Simulation summary

ZrNi2P2 (I4/mmm, #139); r²SCAN; ρ × λ parallel to the c axis 16.12 10⁻¹⁶ Ω m²
Pt3Hg2 (P-3m1, #164); MS0; cell volume per atom 16.6 Å^3/atom
SrCo3O4 (P4/mmm, #123); optB88-vdW+U; maximum spin magnetic moment on a single atom 2.733 μB
CsRbLiSb (P2_1/m, #11); r²SCAN (remark: doubtful); direction-averaged hole mass m_h (harmonic mean) 2.271 mₑ
SrPtAs (P-6m2, #187); HSE06; calculated band-gap energy 0.00 eV [expt.: SrPtAs (P63/mmc): band gap 0 eV (a metal, no gap)]
YAu3Ge (P4mm, #99); AM05; cell volume per atom 19.7 Å^3/atom
chalcopyrite CGSe (I-42d, #122), biaxial ε_∥ = +1%, (100) plane; r²SCAN (remark: without LO-TO splitting); maximum zone-center phonon frequency (no LO-TO splitting) 243 1/cm [expt.: unstrained CuGaSe2 (chalcopyrite, I-42d): highest zone-centre phonon 273 cm⁻¹ (single crystal, E mode, Raman)]
Ge3Si6C (Cm, #8), uniaxially strained by +1.5% along [001]; BEEF-vdW; energy difference ΔE with respect to the unstrained lattice 2.488 meV atom⁻¹; σ (uniaxial, tension positive) 2.787 GPa
Sr2H4SeS3 (Cm); PET-OMat-S+D3(BJ) (machine-learned potential) (remark: without LO-TO splitting); maximum zone-center phonon frequency (no LO-TO splitting) 2614 1/cm
Sn3S5Te (P3m1, #156); rVV10 (remark: without LO-TO splitting); maximum zone-center phonon frequency (no LO-TO splitting) 314 1/cm
Hg3STe2 (P63mc); r²SCAN (remark: without LO-TO splitting); maximum zone-center phonon frequency (no LO-TO splitting) 247 1/cm
HgGa4As4Se (R3m, #160); rSCAN; calculated E_g (direct) 0.424 eV
HfV2Al3In (Fmm2, #42); PBEsol; DOS within ~0.4 eV of E_F 0.590 states/eV per atom; shear modulus (VRH average) 83.35 GPa; Hill Young's modulus E_H 206.8 GPa; max. Γ phonon freq. (computed cell) 383.2 1/cm; mixing energy relative to HfV2In4 and HfV2Al4 in the I4/mmm structure 19.04 meV atom⁻¹; ν_H 0.241
Mo2IrSi3 (P4/mmm, #123), biaxial ε_∥ = +2%, (110) plane; HSE06 (remark: without LO-TO splitting); maximum zone-center phonon frequency (no LO-TO splitting) 370 1/cm
In6N5As (P31m, #157); PBEsol; ΔE_f 0.04 eV per atom
Sc3AlN (P6_3/mmc, #194); MACE-MPA-0 (machine-learned potential); incompressibility 74 GPa
CaIn2O4 (Fd-3m); r²SCAN (remark: without LO-TO splitting); maximum zone-center phonon frequency (no LO-TO splitting) 598 1/cm
PbGe5 (Imm2); LDA; elastic Debye temperature θ_D 290.2 K
V3In (Pm-3n, #223); MS-PBEl; DOS within ~0.2 eV of E_F 1.276 states/eV per atom; spin polarization P close to the Fermi level -55.55 %; maximum spin magnetic moment on a single atom 0.515 μB
ScTe (P63/mmc), +1.6% biaxial strain in the (0001) plane; r²SCAN; lowest zone-centre optic mode frequency (negative when imaginary) 74.01 1/cm
Sc2AsPSe8 (P1); rVV10; crystallographic density D_x 4.398 g/cm3; mean NN distance 2.397 Å; length of lattice vector a 6.388 Å; cell length b 6.396 Å; lattice parameter c 7.895 Å; mean Sc-site bond distance (CN = 4) 2.732 Å
Cs2ZnF5 (P4/mmm), +2% biaxial strain in the (001) plane; PBEsol; cell volume per atom 21.5 Å^3/atom
PdPbF6 (R-3, #148), biaxial ε_∥ = -1%, (0001) plane; AM05; calculated band-gap energy 1.53 eV
Co4Ga3Ge (P4/mmm); r2SCAN+rVV10; ΔE_f -0.15 eV per atom